formula  symmetry  system  measured  theory  mean atomic volume [Å³/atom]
Cd3Se2Te  P3m1, no. 156  -  -  WC  30.3
MgSnBr6  R-3, no. 148  (0001) biaxial strain, ε = -1.5%  -  SevenNet-0 (machine-learned potential)  30.2
In4NP3  R3m, no. 160  -  -  r2SCAN  23.1
CdZn3O4  P-4m2, no. 115  uniaxial strain ε = -1% along [001]  -  MACE-MPA-0 (machine-learned potential)  13.4
MgLaPdSi2  F222  -  -  r2SCAN  19.3
WB2  Pmmn, no. 59  -  WB2 (P6/mmm): volume 8.03 Å³/atom (diffraction)  PBEsol  9.4
Ca4AuCu  I422, no. 97  (001) biaxial strain, ε = +1%  -  r2SCAN  29.4
Cd2Sn2P3Sb  C2, no. 5  (010) biaxial strain, ε = +4.5%  -  HISS  28.1
NaGaSe2  R-3m, no. 166  -  -  PBEsol  21.4
Pd8Te  I4/mmm, no. 139  uniaxial strain ε = +2% along [001]  -  PET-OMat-S (machine-learned potential)  16.0
Na5Li3S4  Pm  -  -  r2SCAN  18.9
Pb4SeS2Te  Pmmm, no. 47  -  -  BEEF-vdW  30.9
Pt4Au  R-3m, no. 166  -  -  PBEsol  15.4
CsRbCdMg2O4  Cm, no. 8  -  -  MACE-MPA-0+D3(BJ) (machine-learned potential)  17.0
La2CuSi  Fm-3m, no. 225  -  -  BLYP  26.7
K2TeO4  I-42m, no. 121  -  K2TeO4 (Pnma): volume 18.52 Å³/atom (diffraction)  LDA  24.2